DFT results

compound & symmetry & case & functional & volume [Å³ per atom] & experimental value \\
\hline
LuAgGe & #189 & - & DFT (r2SCAN) & 20 & - \\
CoTe & #194 & - & DFT (r2SCAN) & 19 & - \\
SrCeH$_{5}$ & #9 & - & DFT (r2SCAN) & 13 & - \\
BaCuTe2O7 & Ama2 & - & DFT (r2SCAN) & 14 & volume 13.85 Å³/atom (diffraction) \\
Gd$_{2}$W$_{4}$O$_{15}$ & #14 & - & r²SCAN+U & 16 & - \\
zinc-blende CoO & F-43m & - & DFT (r2SCAN) & 11 & CoO (Fm-3m): volume 9.71 Å³/atom (diffraction) \\
YSb$_{3}$S$_{6}$ & #11 & - & DFT (r2SCAN) & 25 & - \\
GaAlTeS$_{2}$ & #36 & - & HSE06+D3 & 22 & - \\
ZrFe$_{6}$Sn$_{6}$ & #191 & - & DFT (r2SCAN) & 17 & - \\
RbScHBP$_{2}$O$_{9}$ & #2 & - & DFT (r2SCAN) & 12 & volume 12.35 Å³/atom (293 K, diffraction) \\
MnAl5 & R-3c & - & DFT (r2SCAN) & 15 & - \\
B1 MgSe & - & - & DFT (r2SCAN) & 20 & - \\
CaMg7Si8O24 & P1 & - & DFT (r2SCAN) & 11 & - \\
Ti$_{3}$GeC$_{2}$ & #194 & non-spin-polarized & DFT (r2SCAN) & 12 & - \\
Pt$_{2}$Te & #194 & - & DFT (r2SCAN) & 20 & - \\
Fe3B2 & P4/mbm & no spin & DFT (r2SCAN) & 8 & - \\
hexagonal ScRuSi & - & - & DFT (r2SCAN) & 15 & - \\
NbMoAl6 & P4/mmm & - & DFT (r2SCAN) & 15 & - \\
SrNiN & #62 & - & DFT (r2SCAN) & 17 & - \\
BaSr2Br6 & P-31m & - & DFT (r2SCAN) & 40 & - \\
K$_{2}$PbIn$_{2}$O$_{6}$ & #12 & - & DFT (r2SCAN) & 16 & - \\
Sr3Y4O9 & R3 & - & r²SCAN+rVV10 & 16 & - \\
orthorhombic Ni$_{3}$(AsO$_{4}$)$_{2}$ & - & - & r²SCAN+U & 11 & volume 10.51 Å³/atom (diffraction) \\
rocksalt ThN & - & - & DFT (r2SCAN) & 17 & volume 17.07 Å³/atom (diffraction) \\
LaNi$_{3}$Rh$_{2}$ & #191 & - & DFT (r2SCAN) & 15 & - \\
Ni$_{2}$SbTe & #187 & - & DFT-PBEsol & 17 & - \\
TiNiSi-type MnNiSi & - & - & DFT (r2SCAN) & 12 & - \\
HfV$_{2}$H$_{4}$ & #88 & - & DFT-PBEsol & 8 & - \\